Crystal, Space group, Method, Remark, Result, measured
ordered Hf₀.₅Zr₀.₅N(101̄4) surface, #166, r²SCAN, "on (10−14), next to Zr", DFT-r2SCAN reaction barrier for H₂ dissociation from the adsorbed molecular precursor 0.52 eV; DFT-r2SCAN reaction barrier for H₂ dissociation starting from the free molecule and clean surface 0.34 eV; DFT-r2SCAN transition-state energy for bond cleavage in H₂ 0.34 eV, -
Pd₆Si(100) surface, #63, r²SCAN, -, surface energy γ 1.54 J/m^2, -
Li₂In₂SiS₆(010) surface, #9, r²SCAN, -, surface energy γ 0.41 J/m^2, -
Mn₆AlGe, #12, r²SCAN, -, average energy of a set of vacancies 1.44 eV, -
KSbP₂S₆, #4, r²SCAN+rVV10, -, V/N 24.4 A^3/atom, "volume 24.63 Å³/atom (293 K, diffraction)"
Ba6Mg7F26, Immm, r²SCAN, -, density ρ 4.64 g/cm^3; energy relative to competing phases 1 meV per atom; crystal binding energy relative to isolated atoms 5.21 eV per atom, -
CsAgTeS₃(111) surface, #198, "HSE06, as a correction to r²SCAN+rVV10", from the mean of two faces 1.2 eV apart; about 0.7 eV more on a face of like energy, HSE06 ionization potential of the most stable surface 5.74 eV; depth of the HSE06 conduction band minimum below the vacuum level 2.61 eV, -
Ti₁₅MnSi₁₆, #8, r²SCAN, -, density ρ 4.32 g/cm^3; energy relative to competing phases 26 meV per atom; crystal binding energy relative to isolated atoms 5.37 eV per atom; total density of states (TDOS) at E_F 0.30 per eV per atom, -
Mg2ZnS3, Cc, r²SCAN, -, donor level depth E_C − E_D (hydrogenic model) 82.1 meV; a_B* of a hydrogen-like donor 12.6 Å; static relative permittivity ε_r screening a point charge 7.0, -
MgIn2GeN4, I-42m, r²SCAN, -, density ρ 5.84 g/cm^3; energy relative to competing phases 40 meV per atom; crystal binding energy relative to isolated atoms 4.07 eV per atom, -
Ag₂HgGeSe₂S₂(001) surface, #5, r²SCAN, -, surface energy γ 0.28 J/m^2, -
Pd₂InSe₃, #164, r²SCAN, -, rigidity modulus 22 GPa; E 59 GPa, -
YTaGe, #129, r²SCAN, -, bulk modulus K 112 GPa, -
AcHf₂N₃(011̄2) surface, #164, r²SCAN, -, surface energy γ 1.20 J/m^2, -
delafossite CuGaO2, R-3m, "r²SCAN, without spin-orbit coupling, averaged at 300 K, over all directions", -, mean hole effective mass m_h* 2.01 m₀, -
Ta₂MnFe₃(101̄2) surface, #194, r²SCAN, -, surface energy γ 2.85 J/m^2, -